Q: What does r2SCAN+rVV10 give for the (110) surface of TiNi₄ [I4/m] (t_film = 11.9 Å)?
A: The DOS near EF (about ±0.2 eV) is 1.131 states/eV per atom.

Task: estimate the HISS result for the (010) surface of W₂Si [Fddd] (t_film = 6.3 Å).
Answer: DOS near EF (about ±0.2 eV) 0.533 states/eV per atom

Task: estimate the PBEsol result for the (010) surface of Co2Si-type Pd₂Sn (t_film = 8.7 Å).
Answer: DOS near EF (about ±0.2 eV) 0.505 states/eV per atom

Task: estimate the HSE06 result for the (110) surface of AuSn [Pnma] (9.9 Å film) (remark: doubtful).
Answer: DOS near EF (about ±0.2 eV) 0.318 states/eV per atom

Q: What does optPBE-vdW give for Mn₃Ge [Pm3̄m]?
A: The DOS near EF (about ±0.2 eV) is 1.113 states/eV per atom, the Fermi-surface average of vF is 1.861 10⁵ m/s, the spin polarisation in the vicinity of the Fermi level is 62.51 % and the largest atomic spin magnetic moment is 1.664 μ_B.
Experiment gives Mn3Ge (P63/mmc) an ordered moment of 2.5 μB (for Mn, roughly, at 100 K, by neutron diffraction, on a powder).

Q: What does BEEF-vdW give for Y₅PtTe₄ [I4/mmm] (remark: doubtful)?
A: The DOS near EF (about ±0.2 eV) is 0.630 states/eV per atom.

Q: What does r²SCAN give for the (110) surface of Zr₂MoAu [P4/mmm] (t_film = 4.8 Å) (remark: doubtful)?
A: The DOS near EF (about ±0.2 eV) is 0.775 states/eV per atom.

Task: estimate the r²SCAN result for the (001) surface of Ti₃B₃N [Cmcm] (t_film = 4.5 Å).
Answer: DOS near EF (about ±0.2 eV) 0.506 states/eV per atom